Simulation summary

crystal	space group	case	functional	remark	result	experimental value
LiTaO$_{3}$	No. 63	-	PW91	-	theoretical direct band gap 3.684 eV	LiTaO3 (R3c): smallest direct gap = 4.9 eV (298 K)
VSeTe	No. 187	-3.6% biaxial strain in the (0001) plane	rev-vdW-DF2	-	net magnetic moment μ 0.30 Bohr magnetons per atom	-
Pb$_{2}$ZrNbO$_{6}$	No. 107	-	MACE-MPA-0 (machine-learned potential)	-	K$_{0}$ 105 GPa	-
In$_{2}$AsP	No. 115	-2% uniaxial strain along [001]	GFN1-xTB (tight binding)	without LO-TO splitting	maximum zone-center phonon frequency (no LO-TO splitting) 331 cm-1	-
L10 NiFe	P4/mmm	+2.4% biaxial strain in the (001) plane	PBEsol	-	D(E) averaged from about 0.2 eV below to about 0.2 eV above E$_{F}$ 0.657 states/eV per atom; mean Fermi velocity ⟨v$_{F}$⟩ 4.518 10⁵ m/s; spin polarisation of the electronic states near the Fermi level -48.07 %; largest atomic spin magnetic moment 2.600 Bohr magnetons; strain energy 10.23 meV/atom; mean in-plane normal stress in the tension-positive convention 5.997 GPa	unstrained Fe0.5Ni0.5 (alloy, Fm-3m): ordered moment = 2.6 μB (for Fe, neutron diffraction and magnetometry)
HfNb$_{2}$C$_{3}$	No. 12	C2/m order with 39% unlike pairs	PET-OMAD-S (machine-learned potential)	-	formation energy from the elements -0.78 eV/atom	-
hcp Cd	-	-	r2SCAN+D3(BJ)	-	lowest zone-centre optic mode frequency (negative when imaginary) 39.26 cm-1	-
Sb$_{5}$GaN$_{4}$As$_{2}$	No. 157	-	PBEsol	-	lowest zone-centre optic mode frequency (negative when imaginary) 37.33 cm-1	-
cubic ZrO2	Fm-3m	-	LDA	without LO-TO splitting	maximum zone-center phonon frequency (no LO-TO splitting) 581 cm-1	ZrO2 (monoclinic, P21/c): highest zone-centre phonon = 753 cm⁻¹ (powder, Raman spectroscopy)
MgGeN2	P3m1	-	vdW-DF-C09	without LO-TO splitting	maximum zone-center phonon frequency (no LO-TO splitting) 786 cm-1	-
Cd$_{3}$ZnBr$_{8}$	-	two-dimensional (2D) nanosheet, on the lattice of Cd3ZnCl8	RPBE	doubtful	electron band mass 0.44 m₀	-
TaMoSe4	Pmmn	-	PBE+D3(BJ)	doubtful	D(E) averaged from about 0.4 eV below to about 0.4 eV above E$_{F}$ 0.481 states/eV per atom	-
ZnPdO2	Pmna	+2% biaxial strain in the (010) plane	HSE06@PBE	-	theoretical E$_{gap}$ 2.65 eV	-
BaNb$_{3}$O$_{6}$	No. 160	-1% uniaxial strain along [0001]	PBEsol	-	V/N 12.1 Å³/atom	unstrained BaNb3O6 (R3m): volume = 13.19 Å³/atom (diffraction)
Li$_{6}$CdCl$_{8}$	No. 225	-	MACE-MPA-0 (machine-learned potential)	-	formation energy from the elements -1.76 eV/atom	-
ε-TaN	No. 189	+0.75% biaxial strain in the (10-10) plane	PET-OMat-S (machine-learned potential)	-	V/N 11.7 Å³/atom	unstrained TaN (P-62m): volume = 11.34 Å³/atom (diffraction)
3C-SiC	-	-	PBE0@PBE	-	theoretical direct band gap 6.385 eV	smallest direct gap = 6.0 eV (cubic, 300 K)
BAlN$_{2}$	No. 115	-	PBE	-	average high-frequency dielectric constant 4.812; n$_{avg}$ (long-wavelength limit, mean over directions) 2.194; birefringence (n$_{e}$ − n$_{o}$) 0.006	-
Ta$_{2}$ZnSi	No. 47	-	PBE	-	crystal density 11.92 g/cc; avg. NN distance r$_{NN}$ 2.799 Å; cell length a 2.839 Å; lattice parameter b 3.917 Å; lattice parameter c 5.704 Å; mean distance between the silicon site and the 12 closest atoms 2.810 Å	-
alpha-PbO2-type TiO$_{2}$	-	-1% uniaxial strain along [001]	PBEsol	-	theoretical direct band gap 2.756 eV	unstrained TiO2 (anatase, I41/amd): smallest direct gap = 3.98 eV (experiment quoted from earlier work)
RbNb$_{2}$O$_{5}$	No. 65	-	SCAN	-	D(E) averaged from about 0.2 eV below to about 0.2 eV above E$_{F}$ 0.213 states/eV per atom	-
Mo$_{3}$TaS$_{6}$Se$_{2}$	No. 156	-	PBE	-	D(E) averaged from about 0.4 eV below to about 0.4 eV above E$_{F}$ 0.177 states/eV per atom	-
Hg$_{4}$CdSeTe$_{4}$	No. 160	-	PBEsol0	-	theoretical direct band gap 0.477 eV	-
YHF$_{2}$	No. 123	-	SevenNet-0 (machine-learned potential)	-	formation energy from the elements -2.79 eV/atom	-